r2SCAN+U run on Mg3NiO4 (Pm-3m), (100) surface finished: surface energy per unit area = 1.12 J/m^2
r²SCAN run on Y2Cu2In (P4/mbm) finished: mean atomic volume = 21.1 Å3/atom
HSE06 run on ZnAlAsS (R3m), temperature: 300 finished: maximum directional lattice thermal conductivity κ_lat at T = 300 K (BTE with HSE06 force constants) = 17.91 W m-1 K-1, directionally averaged lattice thermal conductivity κL of the isotopically pure crystal at 300 K from the HSE06 phonon BTE = 18.44 W m-1 K-1, fraction of the scattering of heat-carrying phonons arising from four-phonon (4ph) processes in an HSE06 Boltzmann transport calculation at 300 K = 11.0 %, cutoff MFP giving half of the total lattice thermal conductivity at 300 K by the BTE with the HSE06 hybrid functional = 188.3 nm, κL along a at 300 K (HSE06, BTE) = 17.91 W m-1 K-1, phononic thermal conductivity κph parallel to the crystallographic b axis at 300 K from the BTE at the HSE06 level = 17.91 W m-1 K-1
r²SCAN run on HfNb3C4 (Cmmm) finished: CIELAB a* − b* = 2.2
r²SCAN run on Y8InS4 (I4/m) finished: bulk elastic modulus = 69 GPa
r²SCAN run on tetragonal SrMoO4 (remark: without LO-TO splitting) finished: highest optical phonon frequency at Γ = 902 cm^-1; vs experiment: highest zone-centre phonon = 888 cm⁻¹ (spontaneous Raman)
r²SCAN run on Zn4Te3Se (P-43m), (100) surface finished: surface energy per unit area = 0.45 J/m^2
optB86b-vdW run on BaZrN2 (P4/nmm) finished: volumetric mass density = 5.89 g cm⁻³, ΔE vs. competing phases = -127 meV/atom
r²SCAN run on ScNb4C4 (C2/m), (31-2) surface finished: surface energy per unit area = 1.93 J/m^2
HSE06 run on Zn5In2Te8 (I-4m2) finished: magnetic moment per atom = 0.00 Bohr magnetons per atom
HSE06 with spin-orbit coupling where it matters, at 300 K run on NdZnSbO (P4/nmm) (remark: without spin-orbit coupling) finished: electron density-of-states effective mass (HSE06) = 0.29 m0
r²SCAN run on MgGa2 (P6/mmm) finished: formation enthalpy = -0.09 eV/atom; vs experiment: MgGa2 (phase not stated): formation enthalpy = -34.2 kJ/mol (referred to solid Mg and solid Ga)
AMSET without the carriers' screening of phonons (r2SCAN's bands fitted to HSE06's, with spin-orbit coupling) run on MgZn3Se4 (I-42m) finished: Fröhlich scattering fraction for electrons in the impurity-free crystal at 600 K = 97 %, best-to-worst-axis S²σ ratio at 600 K from AMSET, at the electron concentration that maximizes the best-axis S²σ = 1.0, peak n-type thermoelectric power factor S²σ at 600 K along the most favorable axis, from AMSET = 3.9 μW/(cm K²), electrical conductivity at an electron concentration of 10¹⁹ cm⁻³ and 600 K (AMSET) = 136 S/cm, electron drift mobility μ computed using AMSET at a carrier density of 10¹⁹ cm⁻³ and 600 K = 85 cm²/Vs
TASK run on KBaBO3 (C2/m) finished: calculated Eg^dir − Eg (TASK) = 0.06 eV
r2SCAN+rVV10 run on Cd5OS4 (Cmc21) finished: piezoelectric coefficient e33 along the direction of its maximum = 0.68 C/m², maximum longitudinal piezoelectric strain coefficient = 15.7 pC/N, maximum piezoelectric voltage constant g33 = 150.5 mV m/N, maximum shear-mode piezoelectric charge coefficient = 25.8 pC/N, piezoelectric d coefficient for hydrostatic loading = 0.6 pC/N, largest squared coupling factor of the longitudinal thickness mode = 5.1 %
r2SCAN, with independent particles run on YAg3 (I4/mmm) finished: imaginary part of the film's refractive index at 365 nm = 1.79, film n at 365 nm = 1.93
r2SCANh run on La3SbN2 (Pmmn) finished: calculated electronic band gap = 0.47 eV
r²SCAN run on ScMn6Ge6 (P6/mmm) finished: shear modulus = 101 GPa, E-modulus = 244 GPa
r²SCAN run on Ca4Au5Ge3 (Cm) finished: photon-energy span of the hyperbolic band = 0.00 eV, CIE 1976 a,b chroma = 8, CIE 1976 lightness (L*) = 77, color coordinate a* = -2, CIELAB b* = 7, smallest eigenvalue of the plasma frequency tensor = 1.59 eV
r²SCAN run on AgCuZnSiTe4 (I-4), (101) surface finished: surface energy per unit area = 0.34 J/m^2
r²SCAN run on SmPd2Ga (Pnma) finished: formation enthalpy = -0.92 eV/atom
MPB, on r2SCAN+rVV10 with the gap of HSE06 run on ScSbS3 (Pnma) finished: min. pitch of two adjacent waveguides operating at 1550 nm = 1256 nm
r²SCAN run on BaPd2SbAs (I4/mmm) finished: formation enthalpy = -0.86 eV/atom
r2SCAN+U run on Ca2FePtO6 (P21/c) finished: magnetic moment per atom = 0.00 Bohr magnetons per atom